DFT results

| Formula | Symmetry | Theory | Volume [Å³ per atom] | experiment |
|---|---|---|---|---|
| Ti3Ta3N5 | C2/m | DFT (r2SCAN) | 10.8 | - |
| AlSi3C3N | P3m1 | DFT (r2SCAN) | 10.4 | - |
| ZnSiO2 | P-3 | DFT (r2SCAN) | 15.2 | - |
| Cu2O | Pn-3m | r²SCAN+rVV10 | 12.6 | volume 12.96 Å³/atom (diffraction) |
| Co2HfGe | Pnma | DFT (r2SCAN) | 14.1 | - |
| SrNbWO6 | P21/m | DFT (r2SCAN) | 13.0 | - |
| La4AsO2 | P3 | r²SCAN+rVV10 | 23.6 | - |
| Ti7Ge | P-6m2 | DFT (r2SCAN) | 16.8 | - |
| Ti2GeO5 | P4/nmm | r²SCAN+U | 15.8 | - |
| Co2GaB | P-3m1 | DFT (r2SCAN) | 10.5 | - |
| CuTaWO7 | Cc | r²SCAN+rVV10 | 11.1 | - |
| Ni12Al11Si | P-3m1 | DFT (r2SCAN) | 11.7 | - |
| HfZnP | C2/c | r²SCAN+rVV10 | 16.7 | - |
| ordered Ga0.5Al1.5O3 | I41/amd | DFT (r2SCAN) | 9.3 | - |
| SrLaFe2HO5 | P4/mmm | r²SCAN+U | 11.8 | - |
| BaZrNbSe5 | P1 | DFT (r2SCAN) | 29.0 | - |